Simulation summary

PBE0 gives ordered W$_{0.25}$Mo$_{0.75}$Se$_{2}$ (P$\bar{6}$m2, no. 187) (+1.5% shear strain between [0001] and [11-20]) a calculated energy gap of 1.85 eV.

DFT (LDA) gives Cs2Pb2Cl3Br3 (Cm) (-0.8% biaxial strain in the (100) plane) a unit-cell edge length a of 8.160 Å, a unit cell dimension b of 7.888 Å, a lattice parameter c of 11.24 Å, a density ρ of 4.713 g/cc, an avg. NN distance r$_{NN}$ of 2.975 Å and a minimum distance from Cl to its nearest neighbors of 2.744 Å.

PET-MAD-S 1.6 (machine-learned potential) predicts that a two-dimensional structure of O$_{2}$PbSn (+2% biaxial strain in its plane) (remark: without LO-TO splitting) has a highest-frequency Γ mode without LO–TO splitting of 480 cm⁻¹.

When ReO3 (Pm-3m) at ambient pressure is measured, the volume is 13.02 Å³/atom (diffraction). DFT-PBEsol predicts that cubic ReO3 (Pm-3m) (at 15 GPa) has a mean atomic volume of 12.7 Å^3/atom.

SevenNet-l3i5 (machine-learned potential) gives CNZr$_{2}$ (R$\bar{3}$m, no. 166) (remark: without LO-TO splitting) a highest-frequency Γ mode without LO–TO splitting of 553 cm⁻¹.

PET-OMAD-S (machine-learned potential) predicts that ordered Ga$_{0.5}$Al$_{0.5}$Sb (Cm, no. 8) (+1.6% uniaxial strain along [001], other dimensions held) has an E(ε) − E(0) of 1.840 meV per atom and a σ (uniaxial, tension positive) of 1.287 GPa.

optB88-vdW gives ordered VSe$_{0.25}$Te$_{1.75}$ (P3m1, no. 156) an electronic DOS in a window of about ±0.4 eV centered on the Fermi energy of 0.497 states/eV per atom, a spin polarisation near the Fermi level of -10.51 % and a maximum local spin moment of 1.106 μ_B.

SevenNet-l3i5 (machine-learned potential) gives Al$_{6}$Co$_{2}$Pt (P4/mmm, no. 123) a mean atomic volume of 15.7 Å^3/atom.

DFT-PBEsol predicts that O$_{7}$Pb$_{3}$Zr$_{2}$ (I4/mmm, no. 139) has a m$_{h}$* (harmonic average over directions) of 0.551 m₀.

DFT-PBEsol gives In4Te2SeS (Fmm2) (at 4 GPa) a maximum first-shell In–neighbour separation r$_{max}$ of 3.425 Å and a relative volume change of -11.78 %.

r2SCAN+rVV10 gives ordered Sn$_{0.5}$Ge$_{0.5}$Se$_{0.25}$S$_{0.25}$Te$_{0.5}$ (Pm, no. 6) (+3% biaxial strain in the (001) plane) (remark: doubtful) an E(ε) − E(0) of 9.860 meV per atom.

DFT-r2SCAN predicts that Ge has a calculated E$_{g}$ (direct) of 0.299 eV.

PET-OMat-S+D3(BJ) (machine-learned potential) gives AlIn$_{2}$N$_{4}$Y (P1, no. 1) a bulk modulus of 135 GPa.

DFT-r2SCAN predicts that In (P6/mmm, no. 191) has an electronic DOS in a window of about ±0.2 eV centered on the Fermi energy of 0.571 states/eV per atom and an average Fermi velocity of 13.26 10⁵ m/s.

LAK predicts that CoGe$_{2}$NiPd$_{2}$Si$_{2}$ (Pm, no. 6) has an electronic DOS in a window of about ±0.2 eV centered on the Fermi energy of 0.260 states/eV per atom.

DFT (LDA) predicts that a sheet of Cd2SSe (remark: doubtful) has an electron affinity χ of 4.97 eV.